- orthorhombic ordered Cs0.5Rb1.5PBr5 [#25], at 1 GPa: HSE06 cell volume per atom 34.9 Å³/atom
- tetragonal ordered Ba0.5Sr0.5TiO3 [#99], +1.6% biaxial strain in the (001) plane: PBEsol minimum optical phonon frequency ω_min at the Γ point (imaginary modes negative) -199.3 cm^-1, ε∞ (isotropic average) 6.538, static refractive index n(0) averaged over directions 2.557; vs experimental value: Ba0.5Sr0.5TiO3 (alloy, Pm-3m): electronic permittivity = 5.48 (298 K, square of refractive index, film deposited at 50% OMR, refractive index squared), refractive index = 2.45 (film, at 470 nm, 298 K)
- rock-salt PuSb: PBEsol density of electronic states g(E) within roughly 0.2 eV on either side of the Fermi level 4.118 states/eV per atom, mean Fermi speed 0.687 10⁵ m/s, near-EF spin polarization 97.57 %, isotropic shear modulus μ (Hill approximation) 33.83 GPa, Young's modulus E in the Hill approximation 86.56 GPa, elastic modulus C11 187.6 GPa
- trigonal Se6 Sn2 Zr1 [#162]: r2SCAN+D3(BJ) cell volume per atom 26.6 Å³/atom
- orthorhombic Mg1 O5 Pd1 Sr2 [#71]: PBEsol cell volume per atom 13.9 Å³/atom
- trigonal Hf4 S1 Se9 V1 [#156]: rev-vdW-DF2 (remark: doubtful: it includes the strain energy of another functional's geometry) ΔEf -1.21 eV/atom
- cubic Pd1 Pt1 Si1 [#216]: PET-OMAD-S (machine-learned potential) isotropic shear modulus μ (Hill approximation) 40.63 GPa, Young's modulus E in the Hill approximation 114.0 GPa, energy per atom referenced to the Pnma structure 35.45 meV atom⁻¹, Poisson's ratio (Voigt–Reuss–Hill average) 0.403, polycrystalline longitudinal elastic wave velocity vl 4.553 km/s, S-wave velocity of the polycrystalline material 1.833 km/s
- orthorhombic Fe11 Si1 [#65], spins ferromagnetic: PBEsol unit-cell parameter a 3.929 Å, lattice parameter b 11.81 Å, lattice constant c 5.575 Å, crystallographic density Dx 8.248 g/cm^3, avg. NN distance rNN 2.400 Å
- tetragonal Ge1 S2 [#92]: PBEsol ΔEf -0.28 eV/atom; vs experimental value: Ge1 S2 (P21/c): formation enthalpy = -125 kJ/mol (at 298 K, by fluorine bomb calorimetry)
- orthorhombic Ag1 Bi1 Co1 In1 [#31], -2.25% uniaxial strain along [100]: r2SCAN unit-cell parameter a 3.243 Å, lattice parameter b 7.196 Å, lattice constant c 7.002 Å, crystallographic density Dx 9.971 g/cm^3, avg. NN distance rNN 2.662 Å, shortest In–neighbor distance in the first coordination shell 2.628 Å
- trigonal Hg2 Pb3 S6 Sn1 [#156]: HSE06 (remark: doubtful: it includes the strain energy of another functional's geometry) ΔEf -0.32 eV/atom
- RbNaCdTe2 [P2/m]: HSE06 (remark: doubtful: it includes the strain energy of another functional's geometry) ΔE relative to the I-4m2 configuration -18.20 meV atom⁻¹